{"formula": "c-Zr3N4", "sg": "I-43d", "case": "+2% biaxial strain in the (001) plane", "xc": "Hartree-Fock", "lowest zone-center optical phonon frequency (negative if imaginary) [1/cm]": 62.81}
{"formula": "magnesium zirconium titanium oxide (MgZrTiO5)", "sg": "Cmc21, no. 36", "case": "external pressure of 8 GPa", "xc": "DFT (PBEsol)", "total (electronic + ionic) dielectric constant": 18.1}
{"formula": "lanthanum manganese niobium oxide (LaMnNbO6)", "sg": "P312, no. 149", "xc": "DFT (PBEsol)", "θD^el [K]": 447.1}
{"formula": "SiO2", "sg": "C2, no. 5", "case": "-2.4% biaxial strain in (010), no Poisson relaxation", "expt.": "unstrained SiO2 (P42/mnm): highest zone-centre phonon = 966.2 cm⁻¹ (Raman)", "xc": "r2SCAN meta-GGA", "remark": "without LO-TO splitting", "maximum zone-center phonon frequency (no LO-TO splitting) [1/cm]": 1227}
{"formula": "CrSiTe3", "sg": "R-3, no. 148", "xc": "optPBE-vdW", "remark": "doubtful: it includes the strain energy of another functional's geometry", "heat of formation [eV per atom]": -0.15}
{"formula": "LuAgSeTe", "sg": "R-3m", "xc": "r²SCAN+SOC", "hole conductivity effective mass (directional harmonic mean) [m_0]": 0.357}
{"formula": "Ta2NbSi2C5", "sg": "P3m1", "xc": "DFT (PBEsol)", "lowest zone-center optical phonon frequency (negative if imaginary) [1/cm]": 38.71}
{"formula": "Na2GeBr4", "sg": "Cmmm, no. 65", "xc": "MS1", "electron effective mass m* [m_0]": 0.63}
{"formula": "BaLaBS4", "sg": "C2/m, no. 12", "xc": "SevenNet-0 (machine-learned potential)", "lowest zone-center optical phonon frequency (negative if imaginary) [1/cm]": 51.99}
{"formula": "SiGe", "sg": "P-6m2, no. 187", "case": "external pressure of 6 GPa", "expt.": "Si0.5Ge0.5 (alloy, amorphous): optical gap = 1.45 eV (film, hydrogenated a-Si,Ge:H, about 50 at.% Ge, glow discharge, Tauc plot)", "xc": "M06-SX", "calculated Eg [eV]": 0.74}
{"formula": "ScZn3 intermetallic", "sg": "P63/mmc, no. 194", "case": "in the TiZn3 lattice", "xc": "r2SCAN meta-GGA", "nearest-neighbor distance averaged over all atoms [angstrom]": 2.664, "average distance from the Sc site to its 12 nearest neighbors [angstrom]": 2.753}
{"formula": "CaCdGa3 intermetallic", "sg": "I-4m2, no. 119", "xc": "HSE12", "average volume per atom [Å³ per atom]": 21.2}
{"formula": "TaFeRu2 intermetallic", "sg": "P4/mmm, no. 123", "xc": "PBEsol+SOC", "electronic density of states near the Fermi level (within about 0.4 eV) [states/eV per atom]": 1.083, "largest on-site spin moment [Bohr magnetons]": 1.765, "maximum absolute local orbital moment [Bohr magnetons]": 0.086}
{"formula": "Ga5N4P", "sg": "Imm2, no. 44", "xc": "DFT (PBEsol)", "remark": "without LO-TO splitting", "maximum zone-center phonon frequency (no LO-TO splitting) [1/cm]": 648}
{"formula": "yttrium platinum germanide (YPt2Ge2)", "sg": "I4/mmm, no. 139", "xc": "OFR2", "calculated Eg [eV]": 0.00}
{"formula": "barium palladium phosphide (BaPdP)", "sg": "P-6m2, no. 187", "xc": "r²SCAN-L", "electronic density of states near the Fermi level (within about 0.2 eV) [states/eV per atom]": 0.567, "average electron speed at the Fermi level [10⁵ m/s]": 4.702}